Calculated properties

We ran DFT (PBE) on a sheet of GaI3 (on the lattice of InI3) and found that its EA is 4.95 eV. When MnP-type FeAs (space group Pnma) (+0.75% biaxial strain in the (100) plane) is calculated with DFT (PBEsol) (remark: doubtful), the average DOS within approximately ±0.2 eV of the Fermi level is 0.372 states/eV per atom. We ran DFT (PBEsol) on LuYO3 (space group P3m1) (+2% biaxial strain in the (0001) plane, other dimensions held) and found that its calculated minimum direct band gap is 4.174 eV. We ran WC on wurtzite zinc sulfide (wurtzite input cell) and found that its average volume per atom is 19.8 Å³/atom. In the lab, it shows a volume of 19.81 Å³/atom (diffraction). We ran DFT (LDA) on Ti2Ga2SnGe (space group P4mm, #99) (uniaxial [110] strain of +1%) and found that its average DOS within approximately ±0.2 eV of the Fermi level is 0.673 states/eV per atom. When ordered Mg0.5Zn0.5O (space group R-3m, #166) (-4.5% (0001) biaxial strain) is calculated with PBEsol+U, the wavenumber of the lowest-lying optical phonon at the Brillouin zone centre (negative if imaginary) is 182.2 cm-1 and the orientationally averaged electronic relative permittivity ε_r,∞ is 3.938. When PtCoAl2 (space group P4/mmm, #123) is calculated with SCAN, the net magnetic moment μ is 0.22 Bohr magnetons per atom. When Sc2TiSiO7 (space group Cm, #8) (uniaxial [100] strain of +0.5%) is calculated with optB88-vdW (remark: doubtful), the average electron effective mass is 3.11 m_0.